{"formula": "C8H22N2O20", "sg": "P-1", "case": "at p = 4.5 GPa", "xc": "rVV10", "unit cell dimension a [Å]": 5.565, "lattice constant b [Å]": 6.941, "c lattice constant [Å]": 10.16, "ρ_calc [g cm⁻³]": 2.010, "average nearest-neighbor distance [Å]": 1.134, "d_min(C–first shell) [Å]": 1.241, "expt.": "C8H22N2O20 (P-1): a = 6.237, b = 7.194, c = 10.475 Å (single crystal, 100 K, single-crystal X-ray diffraction, on the paper's own axes)"}
{"formula": "HfTaNbN3", "sg": "P3m1", "xc": "DFT (r2SCAN)", "unit cell dimension a [Å]": 3.136, "c lattice constant [Å]": 7.724, "ρ_calc [g cm⁻³]": 12.48, "average nearest-neighbor distance [Å]": 2.205}